With r²SCAN+rVV10, we obtain for C10H8N2O4 (space group C2/c) a calculated E_gap of 2.8 eV.
With r2SCAN, we obtain for Y3Ir7Si4 (space group C2/m) a shortest Ir–Si distance of 2.40 angstrom, a shortest Y–Si distance of 2.86 angstrom and a shortest Y–Ir distance of 2.93 angstrom.
Calculations on Hf3PdC (space group Cmcm) with r2SCAN yield a real part ε1 of the complex permittivity for 633 nm light of -2.6 and an imaginary part of the relative permittivity at 633 nm of 19.
Calculations on BaAlGeF (space group P4/nmm) with r2SCAN yield an average Bader charge of Ba of 1.54 e, an average Bader charge of Al of 1.62 e, an average Bader charge of Ge of -2.31 e and an average Bader charge of F of -0.86 e.
Calculations on CaRhPdP2 (space group I-4m2) with r2SCAN yield an average Bader charge of Ca of 1.41 e, an average Bader charge of Rh of -0.28 e, an average Bader charge of Pd of -0.24 e and an average Bader charge of P of -0.44 e.
With r2SCAN, we obtain for La3CoAl3Sn2 (space group P-62m) a magnitude of the Co spin magnetic moment with spin-orbit coupling of 1.21 μB.
With r2SCAN, we obtain for Ca2Pd (space group P-62m) a Ca 3d partial density of states at the Fermi level per eV per Ca atom of 0.40 and a Pd 4d partial density of states at the Fermi level per eV per Pd atom of 0.084.
With r2SCAN, we obtain for Ag2Zn(CO3)2 (space group R-3) a shear modulus of elasticity of 20.3 GPa, a tensile modulus of 56.9 GPa, a Poisson ratio of 0.40, a crystallographic density Dx of 5.46 g cm⁻³, an incompressibility K of 94.5 GPa and a Ranganathan–Ostoja-Starzewski anisotropy index of 3.9.
Calculations on Rb2PBr5 (space group I4mm) with r²SCAN+rVV10 yield a conduction-band effective mass of 0.61 m_e.
With r²SCAN+rVV10, we obtain for IrPCl2 (space group P3m1) an n-type DOS effective mass of 1.1 m_e, an effective density of states in the conduction band at 300 K of 2.9e+19 cm^-3, an energy of the next conduction band above the lowest one of 0.85 eV, an effective mass of holes of 3.1 m_e, a mh* (DOS) of 17 m_e and a hole effective density of states (Nv) at 300 K of 1.8e+21 cm^-3.
With r2SCAN, we obtain for Ba2CaZn (space group P4/mmm) a bare plasma frequency ωpl of 3.14 eV, a root mean square (RMS) electron velocity on the Fermi surface of 3.96 ×10⁵ m/s, a ρ0λ product of 20.8 ×10⁻¹⁶ Ω m², a smallest intraband plasma frequency of 2.93 eV, a plasma frequency along the direction where it is highest of 3.24 eV and a ρλ product along the best axis of 19.3 ×10⁻¹⁶ Ω m².
Calculations on Mg2Pd5 (space group C2/c) with r2SCAN yield an elastic stiffness C46 of -15.4 GPa.
Calculations on Rh3Pt4Cu2 (space group C2/m) with r2SCAN yield a N(EF) with SOC of 1.13 per eV per atom and a cohesive energy with SOC of 4.97 eV atom⁻¹.
With r2SCAN, we obtain for MgHf3Ir4 (space group R-3m) an average atomic basin volume of magnesium from Bader analysis of 5.2 Å3, an average atomic basin volume of hafnium from Bader analysis of 12.0 Å3 and an average atomic basin volume of iridium from Bader analysis of 23.6 Å3.
Calculations on EuGa2Br8 (space group C2/m) with r²SCAN+rVV10 yield a calculated smallest direct gap of 0.46 eV.
With HSE06, we obtain for BiCdO2I (space group P21/m) a calculated E_gap of 3.1 eV. When BiCdO2I (alloy, I4/mmm) is measured, the band gap is 2.52 eV (nanostructure, optical absorption edge).